We ran DFT-PBEsol on BaRhCoSnSi (space group Imm2) (on the lattice of SrRhCoSnSi) and found that its density of states within about 0.2 eV of the Fermi energy is 0.505 states/eV per atom.
When Hf3Zr3CoBi2 (space group P-62m) is calculated with TPSS, the density of states within about 0.2 eV of the Fermi energy is 0.756 states/eV per atom.
We ran r2SCAN+rVV10 on V2Ti3N4 (space group C2/m) and found that its density of states within about 0.2 eV of the Fermi energy is 0.273 states/eV per atom.
When SnNi7 (space group P-6m2) is calculated with SCAN+rVV10, the density of states within about 0.2 eV of the Fermi energy is 0.908 states/eV per atom, the near-EF spin polarization is -58.84 % and the maximum spin magnetic moment on a single atom is 0.861 μB.
We ran rev-vdW-DF2 on HfNiGa (space group P-62m) (+1.5% biaxial strain in the (0001) plane) and found that its density of states within about 0.2 eV of the Fermi energy is 0.365 states/eV per atom.
When RhCoAs2 (space group Pmn2_1) is calculated with DFT-r2SCAN, the density of states within about 0.2 eV of the Fermi energy is 0.550 states/eV per atom, the arithmetic mean of the Voigt and Reuss shear moduli is 71.48 GPa, the VRH Young's modulus is 187.5 GPa, the energy relative to the P21/m phase is 30.60 meV/atom, the Poisson's ratio from the Hill-averaged bulk and shear moduli is 0.312 and the aggregate compressional wave velocity VP is 5.408 km s⁻¹.
When InNi2La (space group P6_3/mmc) is calculated with DFT-PBEsol, the density of states within about 0.2 eV of the Fermi energy is 0.688 states/eV per atom and the energy relative to the Pmma phase is 67.10 meV/atom.
When Pt2SrSbGe (space group P4/nmm) is calculated with r2SCAN+SOC, the density of states within about 0.2 eV of the Fermi energy is 0.440 states/eV per atom.
We ran MVS on GaRh2YGe (space group P4/nmm) (in the YRh2GaSi lattice) and found that its density of states within about 0.2 eV of the Fermi energy is 0.583 states/eV per atom.
When GaNiIrCd (space group F-43m) is calculated with DFT-r2SCAN, the density of states within about 0.2 eV of the Fermi energy is 0.490 states/eV per atom, the Fermi-surface average of vF is 5.090 10⁵ m/s, the elastic stiffness coefficient c11 is 170.0 GPa, the elastic stiffness coefficient c12 is 185.1 GPa and the elastic stiffness coefficient c44 is 40.33 GPa.
We ran DFT-HSE06 on YTiCu6 (space group Pmm2) and found that its density of states within about 0.2 eV of the Fermi energy is 0.437 states/eV per atom.
When Ag3Sb2 (space group Ibam) is calculated with DFT (LDA), the density of states within about 0.2 eV of the Fermi energy is 0.419 states/eV per atom.
We ran DFT-PBEsol on MnCo (space group Cmmm) (remark: not the ground state; doubtful) and found that its density of states within about 0.2 eV of the Fermi energy is 1.029 states/eV per atom, its near-EF spin polarization is 2.02 %, its arithmetic mean of the Voigt and Reuss shear moduli is 138.8 GPa, its VRH Young's modulus is 332.2 GPa, its maximum spin magnetic moment on a single atom is 1.982 μB and its Poisson's ratio from the Hill-averaged bulk and shear moduli is 0.197.
We ran DFT-r2SCAN on U3Si2Ge2 (space group I4/mmm) and found that its density of states within about 0.2 eV of the Fermi energy is 1.204 states/eV per atom.
We ran DFT-r2SCAN on TaZrSc6 (space group Pmm2) and found that its density of states within about 0.2 eV of the Fermi energy is 1.348 states/eV per atom.
We ran DFT (LDA) on AlNi6Ti (space group Pmm2) (in the TiCu6Al lattice) and found that its density of states within about 0.2 eV of the Fermi energy is 1.009 states/eV per atom.
When unstrained PtFe3 (Cu3Au type, Pm-3m) is measured, the ordered moment is 2.7 μB (for Fe, 4.2 K, atomically ordered). When PtFe3 (space group P2/m) (in the Fe3Ni lattice) is calculated with rev-vdW-DF2, the density of states within about 0.2 eV of the Fermi energy is 1.044 states/eV per atom, the Fermi-surface average of vF is 3.100 10⁵ m/s, the near-EF spin polarization is -11.10 % and the maximum spin magnetic moment on a single atom is 2.416 μB.
When NiRhVTa5 (space group Pmm2) is calculated with DFT-HSE06, the density of states within about 0.2 eV of the Fermi energy is 0.517 states/eV per atom.
We ran DFT-HSE06 on WTaCSi (space group R3m) and found that its density of states within about 0.2 eV of the Fermi energy is 0.591 states/eV per atom and its Fermi-surface average of vF is 5.099 10⁵ m/s.
When B2 LaP is calculated with DFT-HSE06, the density of states within about 0.2 eV of the Fermi energy is 0.185 states/eV per atom.
We ran MS2 on PbTiMg2 (space group P4/mmm) and found that its density of states within about 0.2 eV of the Fermi energy is 0.620 states/eV per atom and its Fermi-surface average of vF is 3.850 10⁵ m/s.
We ran DFT-HSE06 on Cu2Au3 (space group P-3m1) and found that its density of states within about 0.2 eV of the Fermi energy is 0.232 states/eV per atom.
We ran BLYP on Al2Au5Ca2 (space group P4/mmm) ((100) biaxial strain, ε = +1%) (remark: doubtful) and found that its density of states within about 0.2 eV of the Fermi energy is 0.480 states/eV per atom.
When Bi2VZr3Hf3 (space group P-62m) is calculated with DFT-PBEsol, the density of states within about 0.2 eV of the Fermi energy is 0.797 states/eV per atom.
When Zr2Te (space group Cmcm) ((010) biaxial strain, ε = +3%) is calculated with DFT-PBEsol, the density of states within about 0.2 eV of the Fermi energy is 0.789 states/eV per atom, the strain energy is 20.64 meV/atom and the direction-averaged in-plane stress σip (positive for tension) is 4.865 GPa.
We ran DFT-r2SCAN on Pd2Ag7 (space group I4/mmm) (remark: doubtful) and found that its density of states within about 0.2 eV of the Fermi energy is 0.299 states/eV per atom.
We ran DFT-PBEsol on SrAg2Si2 (space group I4/mmm) (+2% biaxial strain in the (001) plane) and found that its density of states within about 0.2 eV of the Fermi energy is 0.318 states/eV per atom, its strain energy is 5.080 meV/atom and its direction-averaged in-plane stress σip (positive for tension) is 2.129 GPa.
When AuPdSb2 (space group P-3m1) is calculated with DFT-HSE06, the density of states within about 0.2 eV of the Fermi energy is 0.325 states/eV per atom and the Fermi-surface average of vF is 9.052 10⁵ m/s.
When Hf2Ni2Au (space group P4/mbm) (-3% biaxial strain in the (100) plane) is calculated with LAK, the density of states within about 0.2 eV of the Fermi energy is 0.451 states/eV per atom.
When Pt2Si3 (space group P6_3/mmc) (+3% biaxial strain parallel to (10-10), zero out-of-plane strain) is calculated with DFT-r2SCAN, the density of states within about 0.2 eV of the Fermi energy is 0.293 states/eV per atom and the direction-averaged in-plane stress σip (positive for tension) is 10.68 GPa.
In experiments on Pt (Fm-3m), the shear modulus is 64 GPa (approximate, sample dependent), the Young's modulus is 168 GPa (fcc), the C11 is 348.7 GPa (single crystal, 300 K, inelastic X-ray scattering) and the C12 is 250.7 GPa (cubic, single crystal). When Pt is calculated with DFT-PBEsol, the density of states within about 0.2 eV of the Fermi energy is 1.784 states/eV per atom, the Fermi-surface average of vF is 4.391 10⁵ m/s, the arithmetic mean of the Voigt and Reuss shear moduli is 66.74 GPa, the VRH Young's modulus is 186.1 GPa, the elastic stiffness coefficient c11 is 362.4 GPa and the elastic stiffness coefficient c12 is 257.9 GPa.
We ran MVS on Ti4CrPt3 (space group P4/mmm) and found that its density of states within about 0.2 eV of the Fermi energy is 0.995 states/eV per atom.